DFT results

ordered Hf0.4Zr0.4Ti0.2N (space group R-3m, #166), (0001) plane strained biaxially by +0.5% | DFT-PBEsol | strain perpendicular to the (0001) plane: -0.410 %
KSr2AsI2 (space group P-6m2) | PBE+D2 | formation energy from the elements: -1.6 eV per atom
MoVS2Te2 (space group P-6m2, #187) | PBE+D3(BJ) | net magnetic moment μ: 0.2 μB per atom
In5B2P4As3 (space group R3m, #160) | PET-OMat-S (machine-learned potential) | formation energy from the elements: 0.2 eV per atom
YTaO4 (space group Cmmm, #65) | DFT-PBEsol | min. optical phonon freq. at Γ (imag. as negative): -97.69 cm-1 | direction-averaged optical dielectric constant: 4.916 | directionally averaged long-wavelength refractive index: 2.217
ordered NbW0.5Mo0.5 (space group Pmm2, #25), at a pressure of 16 GPa | DFT-PBE | first-shell W bond distance (max.): 2.762 Å | volumetric strain: -6.089 %
orthorhombic CrVO4 (space group Cmcm, #63), uniaxial [001] strain of -1% | PET-OMat-S (machine-learned potential) | average volume per atom: 12 A^3/atom; vs lab value: unstrained CrVO4 (Cmcm): volume 11.38 Å³/atom (diffraction)
K4P3 (space group Cmcm) | DFT-PBEsol | DOS near EF (about ±0.4 eV): 0.260 states/eV per atom
ordered CdSe0.75Te0.25 (space group Pmm2, #25) | PBEsol+D3(BJ) (remark: doubtful: it includes the strain energy of another functional's geometry) | formation energy from the elements: -0.4 eV per atom
ZrSiO4 (space group I41/amd), +1.5% biaxial strain in the (001) plane, other dimensions held | rigid-ion Morse (force field) | E(ε) − E(0): 9.289 meV per atom | average in-plane normal stress (+ tensile, − compressive): 8.703 GPa
ZrPtSi2 (space group Pmn21, #31) | MACE-MPA-0 (machine-learned potential) | average volume per atom: 16 A^3/atom
NiMgTi2O6 (space group R3, #146) | CHGNet 0.3.0 (machine-learned potential) (remark: without LO-TO splitting) | highest Γ-point phonon frequency: 623 cm-1